| formula | space group | experiment | theory | result |
|---|---|---|---|---|
| monoclinic ordered Ta0.5Nb0.5O2Br | Pm | - | HSE06+D3 | theoretical Eg 2.56 eV |
| α-BiBr | - | - | r2SCAN+rVV10 | ρ 6.92 g/cm3; formation energy with respect to competing phases 13 meV/atom; energy of cohesion 2.54 eV/atom |
| cubic ZrIrBi | F-43m | - | PBEsol, at 300 K with vibrations | mean atomic volume at T = 300 K from the PBEsol functional with lattice vibrations 22.03 Å³/atom |
| monoclinic RuSbS | P2_1/c | - | r2SCAN, of the electrons alone, at long wavelengths | refractive index 4.278; birefringence 0.157 |
| rhombohedral ordered Sr0.5Ca0.5S | R-3m | - | HSE06 hybrid DFT | net magnetization 0.00 μ_B/atom |
| rhombohedral RaBaS2 | R-3m | - | HSE06 hybrid DFT | theoretical Eg (direct) 3.30 eV |
| rock-salt LaTe | - | density 6.68 g/cm³ (cubic, theoretical density) | r2SCAN meta-GGA | ρ 6.46 g/cm3; formation energy with respect to competing phases -105 meV/atom; energy of cohesion 4.94 eV/atom; N(EF) 0.71 per eV per atom |
| monoclinic Mg2SbN3 | C2/c | - | r2SCAN meta-GGA | ρ 5.53 g/cm3; energy of cohesion 3.89 eV/atom |
| orthorhombic ordered YMg0.5Cd0.5Pb | Immm | - | r2SCAN meta-GGA | net magnetization 0.00 μ_B/atom |
| trigonal Pd3P2S8 | P-3m1 | - | optB86b-vdW | net magnetization 0.00 μ_B/atom |
| monoclinic YbGa4 | C2/m | - | the Hubbard-I limit (on PBEsol, with multiplets scaled to measurement) | f-ion valence in the Hubbard-I approximation 2 |
| orthorhombic TlBiMo2O8 | Pccm | - | r2SCAN meta-GGA | formation energy from the elements -1.86 eV/atom |